Simulation summary

EAM (force field) gives Co₃Pt₅ [P4/mmm, #123] a V/N of 13.4 Å^3/atom. DFT-PBEsol predicts that CoIn₂ [Cmc2₁, #36] (pressure: 7.5 GPa) has a V/N of 17.8 Å^3/atom. Experiment gives CoIn2 (Fddd) at ambient pressure a volume of 18.46 Å³/atom (diffraction). MACE-MPA-0 (machine-learned potential) gives Hg₂Zn₃S₂Te₃ [R3m, #160] (-3% uniaxial deformation along [11̄00]) a V/N of 28.3 Å^3/atom. PET-OMat-S (machine-learned potential) gives Mo₂WPt₆Cu₃ [Cmmm, #65] ((001) in-plane biaxial strain of +2%) a V/N of 14.9 Å^3/atom.